Computed values

When Hf1 O6 Pb1 Sr2 (space group P4/mmm, no. 123) (using the Sr2HfTiO6 cell parameters) is calculated with HSEsol (remark: doubtful: the pseudopotential, basis or grid may have caused an error), the calculated band gap is 2.96 eV.

In the lab, ZrSiO4 (zircon, tetragonal, I41/amd) shows a highest zone-centre phonon of 1008 cm⁻¹ (Raman spectroscopy). We ran PBEsol on zirconium silicate (ZrSiO4) (space group Cmmm, no. 65) (remark: without LO-TO splitting) and found that its top optical phonon is 834 cm-1.

When PtAgCu2 (space group R-3m) is calculated with PBEsol, the density of states within about 0.2 eV of the Fermi level is 0.330 states/eV per atom, the mean Fermi velocity is 9.002 10⁵ m/s, the Drude plasma energy (mean over directions) is 7.309 eV, the Drude plasma energy (in the basal plane) is 7.683 eV, the Drude plasma energy (along c) is 6.496 eV and the resistivity times mean free path, ρλ (mean over directions) is 8.492 10⁻¹⁶ Ω m².

We ran PET-OMAD-S (machine-learned potential) on NbMo3N4 (space group P-3m1) and found that its lowest optical phonon at the zone centre (negative if imaginary) is 130.0 cm⁻¹.